First-principles data

r2SCAN, with HSE06's ε∞ gives trirutile Ta₂VO₆ a static dielectric constant of 29.2. HSE06 gives HgGe₂Si₂O₇ [P-1, #2] a static dielectric constant of 5.9. r2SCANh predicts that Zn₃BeS₄ [R3m, #160] has a static dielectric constant of 8.2. r2SCAN+D4 predicts that Se₂O₅ [P2₁/c, #14] has a static dielectric constant of 9.3. r2SCAN predicts that LiAl4O5(OH)3 [Pm] has a static dielectric constant of 8.2. r2SCAN gives Na₂W₂O₇ [Pnma, #62] a static dielectric constant of 118.0. As measured, Na2W2O7 (Cmce) has a static permittivity of 8.1 (ceramic, microwave frequency). r2SCAN predicts that Ba5B4O10F2 [C2/c] has a static dielectric constant of 12.4. r2SCAN predicts that Si₁₁As₆H₆F₄ [P3, #143] has a static dielectric constant of 6.9. r2SCAN gives HgTiO₃ [R3c, #161] a static dielectric constant of 68.3. r2SCAN predicts that Ba₂Zn₅O₇ [Cmc2₁, #36] has a static dielectric constant of 13.8. HSE06+D3 gives InP a static dielectric constant of 11.5. Experimentally, InP (F-43m) has a static permittivity of 12.1 (300 K). r2SCAN0 gives Rb₂HfO₃ [P2₁, #4] a static dielectric constant of 7.0. r2SCANh predicts that NaCa₂BiTi₄O₁₂ [Pm, #6] has a static dielectric constant of 47.0. r2SCAN predicts that MgSiN₂ [P4₁2₁2, #92] has a static dielectric constant of 8.3. In experiments on MgSiN2 (Pna21), the static permittivity is 9.5 (powder). HSE06 predicts that ZnTiMoO₆ [R3, #146] has a static dielectric constant of 21.7. HSE06 predicts that double perovskite La₂ZnTiO₆ has a static dielectric constant of 37.3. Experimentally, it has a static permittivity of 30 (ceramic, microwave frequency, sol-gel powder). r2SCAN predicts that NbOF₃ [Cc, #9] has a static dielectric constant of 10.2. r2SCAN predicts that hambergite (Be₂(BO₃)(OH)) has a static dielectric constant of 4.7. r2SCAN0 predicts that Sr₂Hf₃O₈ [C2/m, #12] has a static dielectric constant of 12.7. r2SCANh predicts that HfGeO4 [Cmcm] has a static dielectric constant of 15.0. r2SCANh gives ilmenite-type LiNbO₃ a static dielectric constant of 21.2. Experimentally, LiNbO3 (R3c) has a static permittivity of 28 (single crystal, along polar axis). r2SCAN predicts that Mg3Al3N5 [R3m] has a static dielectric constant of 9.9. HSE06+D3 predicts that MoSe₂ [P6₃/mmc, #194] has a static dielectric constant of 13.7. Experiment gives it a static permittivity of 17.8 (2H, in the basal plane, infrared reflectivity). r2SCAN+U gives TiV₂O₇ [C2, #5] a static dielectric constant of 24.7. r2SCAN+U, with HSE06's ε∞ predicts that KNa₂CaFe₂(PO₄)₃ [C2/c, #15] has a static dielectric constant of 10.0. r2SCAN predicts that TiGeF₆ [Cc, #9] has a static dielectric constant of 9.1. r2SCANh predicts that KHI₂ [P2₁/m, #11] has a static dielectric constant of 8.6. HSE06 gives GeSiB2As4O13 [P1] a static dielectric constant of 4.3. r2SCANh predicts that sanmartinite (ZnWO₄) has a static dielectric constant of 17.3. Experimentally, ZnWO4 (P2/c) has a static permittivity of 15 (microwave permittivity). r2SCAN+rVV10 predicts that Hf3TeS5 [P31m] has a static dielectric constant of 26.6. r2SCAN+U, with HSE06's ε∞ predicts that FeAsO₄ [Cmmm, #65] has a static dielectric constant of 18.2. HSE06 predicts that KLuO₂ [R-3m, #166] has a static dielectric constant of 13.2.